Simulation summary

## Al4AsP3 (space group R3m)
HSE06+D3(BJ) results
calculated band-gap energy: 2.0 eV

## wurtzite cadmium(II) selenide (space group P6_3mc)
HSE06@PBE results
calculated band-gap energy: 1.5 eV
measured: band gap = 1.8 eV (0 K)

## HfMo2Si6(001) slab (space group C222), thickness t = 13.0 Å
r2SCAN results
calculated band-gap energy: 0.0 eV

## As4OsRu(110) slab (space group P2/m), thickness t = 5.3 Å
HSE06 results
calculated band-gap energy: 0.6 eV

## AlGaN2(11-20) slab (space group P3m1), thickness t = 7.9 Å
PBE results
calculated band-gap energy: 2.2 eV

## HfSSe5Zr2 (space group Cm)
HSE06@PBE results
calculated band-gap energy: 1.0 eV

## beryllium dichloride (space group P-3m1)
HSE06@PBE results
calculated band-gap energy: 7.2 eV

## HfTi2(110) slab (space group C2/m), thickness t = 8.6 Å
PBE results
calculated band-gap energy: 0.0 eV

## BrO4Sb2Y (space group P4/mmm)
HSE06 results
calculated band-gap energy: 1.4 eV

## Br4CoNi (space group C2/m), ultrathin sheet, N = 2 layers
HSE06 results
calculated band-gap energy: 2.7 eV

## SSeZn2(11-20) slab (space group P3m1), thickness t = 7.9 Å
HSE06+D3(BJ)-ATM results
calculated band-gap energy: 3.3 eV

## PbFCl-type BaFI(100) slab, thickness t = 13.8 Å
HSE06@PBE results
calculated band-gap energy: 4.6 eV

## LaLuO6ScY (space group R3)
mBJ results
calculated band-gap energy: 4.6 eV

## BiHf2KO6 (space group Amm2)
HSE06@PBE results
calculated band-gap energy: 5.2 eV

## antifluorite dirubidium selenide(111) slab (space group Fm-3m), thickness t = 4.6 Å
PBE results
calculated band-gap energy: 1.6 eV

## zinc-blende gallium monophosphide(110) slab, thickness t = 7.7 Å
PBE0@PBE results
calculated band-gap energy: 2.5 eV
measured: GaP (F-43m): band gap = 2.24 eV (p-type)

## PdNiGeSi (space group Pmn21), (010) surface, 11.5 Å film
PBE results
calculated band-gap energy: 0.0 eV

## HfZrP2ICl, sheet
WC results
calculated band-gap energy: 1.1 eV

## κ-Fe3AlC (space group Pm-3m)
r2SCAN results
calculated band-gap energy: 0.0 eV

## wurtzite mercury(II) selenide(11-20) slab (space group P6_3mc), thickness t = 8.7 Å
PBEsol results
calculated band-gap energy: 0.8 eV
measured: bulk HgSe (F-43m): band gap = 0.0 eV (zero-gap material)

## Rh3Si2 (space group P-3m1), (0001) surface, 20.2 Å film
revPBE results
calculated band-gap energy: 0.0 eV

## scandium orthoaluminate (space group R3c)
rSCAN results
calculated band-gap energy: 5.3 eV

## Fe2CoNi (space group P4/mmm), (110) surface, 6.8 Å film
WC results
calculated band-gap energy: 0.0 eV

## Ge2S5Sc2 (space group P-3m1), ultrathin sheet, N = 2 layers
HSE06 results
calculated band-gap energy: 1.4 eV

## S5Se (space group C2)
LDA results
calculated band-gap energy: 1.2 eV

## C2GaNb (space group P6_3mc)
HSE06@PBE results
calculated band-gap energy: 1.1 eV

## Ta2W2Mo (space group Cm), (010) surface, 4.5 Å film
LDA+SOC results
calculated band-gap energy: 0.0 eV

## rubidium graphite(10-10) slab (space group P6/mmm), thickness t = 8.5 Å
PBE results
calculated band-gap energy: 0.0 eV
measured: bulk RbC8 (phase not stated): band gap = 0 eV (a metal, no gap)

## CaF2 (space group Fm-3m), (111) surface, 15.6 Å film
HSE06 results
calculated band-gap energy: 8.6 eV
measured: bulk CaF2 (fluorite, Fm-3m): band gap = 12.0 eV

## Pb2SSe(11-20) slab (space group R-3m), thickness t = 8.6 Å
HSE06 results
calculated band-gap energy: 1.9 eV
measured: bulk PbS0.5Se0.5 (alloy, Fm-3m): band gap = 0.33 eV (300 K)

## antiperovskite OPbSr3
HSEsol results
calculated band-gap energy: 0.2 eV

## FeTeS (space group Pmn21), (100) surface, 7.2 Å film
revTPSS results
remark: doubtful: so small a gap may close between the k-points
calculated band-gap energy: 0.0 eV